Within PBE+D3(BJ), Al2SeS (space group P-6m2) is found to have a volume of 22.9 Å³/atom.
Within PBEsol, vacancy-ordered double perovskite Cs2SnCl6 (space group Fm-3m) is found to have a volume of 30.9 Å³/atom. Experiment gives it a volume of 30.97 Å³/atom (diffraction).
Heusler Rh2CuSn (space group Fm-3m) (biaxially strained by +3.6% in the (001) plane) was studied in PBEsol, where its volume equals 15.0 Å³/atom. In the lab, unstrained Rh2CuSn (Fm-3m) shows a volume of 14.51 Å³/atom (diffraction).
ZrWAg2S4 (space group P3m1) was studied in PBE+D3(BJ), where its volume equals 18.2 Å³/atom.